First-principles data

r2SCAN predicts that As<sub>7</sub>Nd<sub>8</sub>O<sub>32</sub>Si (I222) has a crystal density of 5.38 g cm⁻³ and an energy relative to competing phases of 31 meV/atom.
r2SCAN predicts that CaCs<sub>2</sub>La<sub>2</sub>O<sub>13</sub>Ti<sub>4</sub> (Cmc2<sub>1</sub>) has a shear modulus G of 46 GPa and a Young's modulus E of 112 GPa.
r2SCAN gives the (100) surface of Ru3Rh (P21/m) a surface energy per unit area of 3.0 J/m2.
HSE06 predicts that SScSe (P2<sub>1</sub>/c) has a calculated electronic band gap of 1.2 eV.
r2SCAN+rVV10 predicts that the (001) surface of LiCuSc2Se4 (Pm) has a surface energy per unit area of 0.4 J/m2.
G0W0@r2SCAN gives CaMgSe<sub>2</sub> (R-3m) (start: r²SCAN) a smallest direct quasiparticle gap from G0W0 on top of r2SCAN of 4.44 eV and a direct QP gap minus fundamental QP gap (G_0W_0 from r2SCAN) of 0.04 eV.
r2SCAN predicts that Ca<sub>3</sub>GaN<sub>3</sub> (P6<sub>3</sub>/m) has a crystal density of 3.44 g cm⁻³, an energy relative to competing phases of -8 meV/atom and a cohesive energy (E<sub>coh</sub>) of 4.31 eV/atom.
BEEF-vdW against the same mixture relaxed again predicts that ClF<sub>3</sub>Sn (I4<sub>1</sub>/a) (compare: mixture) has a formation energy from competing phases (BEEF-vdW) of 43 meV/atom.
HSE06 predicts that AlBr<sub>6</sub>LiNi (R3) has a calculated smallest direct band-gap energy E<sub>g</sub>,dir of 4.13 eV and a calculated band gap with SOC of 3.72 eV.
r2SCAN predicts that InN<sub>7</sub>Y<sub>7</sub> (I4/mmm) has a formation energy of -1.8 eV/atom.
r2SCAN gives the (001) As<sub>4</sub>Ge<sub>3</sub>Ir<sub>4</sub>Pt<sub>4</sub>Rb<sub>4</sub>Si surface (P4mm) a surface energy per unit area of 0.3 J/m2.
r2SCAN+rVV10 gives Re<sub>2</sub>SSe<sub>3</sub> (P-1) a shear modulus G of 30 GPa and a Young's modulus E of 76 GPa.
r2SCAN+rVV10 gives O<sub>4</sub>SbSc (P2<sub>1</sub>/c) a splitting between the lowest and next conduction bands at the conduction band minimum of 1.01 eV, a minimum VB1–VB2 splitting over states near the VBM of 0.28 eV, a m<sub>h</sub>* along the lightest direction of 1.84 m₀, a hole effective mass in the heaviest direction of 2.06 m₀, an absolute VBM offset between spin channels of 0.00 eV and a VB1–VB2 splitting at the VBM of 0.35 eV.
r2SCAN gives LaRu<sub>3</sub>Ta<sub>2</sub> (P4/mmm) a crystal density of 12.41 g cm⁻³, an energy relative to competing phases of 13 meV/atom, a cohesive energy (E<sub>coh</sub>) of 6.83 eV/atom and a D(E<sub>F</sub>) of 0.62 per eV per atom.
r2SCAN+rVV10 gives β-InS<sub>2</sub>Tl a cell volume per atom of 27 A^3/atom. Experiment gives InS2Tl (P63/mmc) a volume of 23.43 Å³/atom (diffraction).
r2SCAN predicts that Ir2AgAs2Cl (I4/mmm) has a shear modulus G of 26 GPa and a Young's modulus E of 68 GPa.
r2SCAN+rVV10 gives As2S3 (Ia-3) a m<sub>h</sub>* along the lightest direction of 3.08 m₀, a hole effective mass in the heaviest direction of 3.08 m₀, an absolute VBM offset between spin channels of 0.00 eV and a VB1–VB2 splitting at the VBM of 0.00 eV.
r2SCAN+rVV10 predicts that the (100) HfSe surface (I4<sub>1</sub>md) has a surface energy per unit area of 1.7 J/m2.
r2SCAN+U predicts that NiO<sub>3</sub>Sr (Pnma) (element: O) has an energy to create one oxygen vacancy on a crystal facet of 1.51 eV.
r2SCAN+rVV10 gives F<sub>6</sub>In<sub>2</sub>NaRb (Pc) a shear modulus G of 22 GPa and a Young's modulus E of 56 GPa.
r2SCAN predicts that cubic perovskite O<sub>3</sub>PaRb (remark: no self-trapped carrier was found) has a self-trapped hole (STH) binding energy of 0.00 eV.
HSE06 predicts that Cs7K2Ag3As2I6 (R-3m) has a calculated smallest direct band-gap energy E<sub>g</sub>,dir of 2.46 eV and a calculated band gap with SOC of 2.12 eV.
r2SCAN predicts that the (110) pyrochlore O<sub>7</sub>Ti<sub>2</sub>Y<sub>2</sub> surface has a surface energy per unit area of 1.1 J/m2.
r2SCAN predicts that the (0001) BaNi<sub>2</sub>P<sub>4</sub> surface (P6<sub>2</sub>22) (spin-paired calculation) has a surface energy per unit area of 0.6 J/m2.
r2SCANh predicts that NiS<sub>8</sub>W<sub>4</sub> (P6<sub>3</sub>mc) has a formation energy of -0.8 eV/atom.
r2SCAN predicts that NdGaO3 (Pnma) has a crystal density of 7.52 g cm⁻³ and an energy relative to competing phases of -1 meV/atom. Experimentally, it has a density of 7.57 g/cm³ (orthorhombic, single crystal).
r2SCAN gives Cd<sub>16</sub>PdTe<sub>15</sub> (I-43m) a formation energy of -0.5 eV/atom.
DD-r2SCANH with spin-orbit coupling predicts that AlLiN<sub>4</sub>W<sub>2</sub> (Pnnm) has a DD-r²SCANH direct–fundamental gap difference E<sub>g</sub>,dir − E<sub>g</sub> of 0.79 eV.
r2SCAN gives CuGdMg<sub>5</sub>O<sub>12</sub>Sr<sub>5</sub> (P2<sub>1</sub>/m) a formation energy of -2.8 eV/atom.
r2SCAN gives the (11-21) Al<sub>5</sub>Nb<sub>6</sub>Zr surface (P6/mmm) a surface energy per unit area of 2.1 J/m2.
r2SCAN+U gives Fe<sub>2</sub>O<sub>7</sub>Zn<sub>4</sub> (C2/m) a cell volume per atom of 16 A^3/atom.
r2SCAN gives the (102) Li<sub>6</sub>N<sub>4</sub>W surface (P4<sub>2</sub>/nmc) a surface energy per unit area of 1.1 J/m2.